Computed values

RbGeSbBr₆ (P312, No. 149) by PBEsol+SOC => electron effective mass m* 0.68 m_0
Sr₂MnO₄ (I4/mmm, No. 139), +1.2% equibiaxial strain in (100) by r2SCAN meta-GGA (remark: not the ground state) => volume 13.0 Å³ per atom [measured: unstrained Sr2MnO4 (I4/mmm): volume 12.80 Å³/atom (diffraction)]
CaSiTeO₆ (P6̄c2, No. 188) by r2SCAN meta-GGA => crystallographic density Dx 4.518 g/cm^3, average nearest-neighbour interatomic distance 1.878 angstrom, unit-cell parameter a 4.909 angstrom, unit-cell parameter c 10.28 angstrom, average distance from the Ca site to its 6 nearest neighbors 2.397 angstrom
ordered CuGaS₀.₅Te₁.₅ (C2, No. 5), -1% equibiaxial strain in (001) by r2SCAN+SOC => volume 24.7 Å³ per atom
VPd₂Au (P4/mmm, No. 123) by r2SCAN meta-GGA => volume 15.1 Å³ per atom
FeNi₅ (P6̄2m, No. 189) by DFT (PBEsol) => calculated bandgap energy 0.00 eV
ordered ZnSe₀.₂₅S₀.₅Te₀.₂₅ (I4̄, No. 82), +2% equibiaxial strain in (100) by HISS => calculated minimum direct band gap 2.909 eV
Ge3Si6C (Cm) by DFT (PBEsol) => volume 18.7 Å³ per atom
ordered Mg₀.₄Cd₀.₄Hg₀.₂Te (Imm2, No. 44), +0.8% equibiaxial strain in (100) by DFT-LDA => calculated bandgap energy 0.75 eV
Mg₆SSe₂Te₃ (Pm, No. 6), +2.4% equibiaxial strain in (100) by r2SCAN meta-GGA => strain energy 6.897 meV/atom, average in-plane normal stress (+ tensile, − compressive) 1.575 GPa
AuCuAl (Ama2, No. 40) by GAM => heat of formation -0.16 eV/atom
RbAgS (P6₃/mmc, No. 194) by DFT-LDA => lowest zone-center optical phonon frequency (negative if imaginary) 53.70 cm⁻¹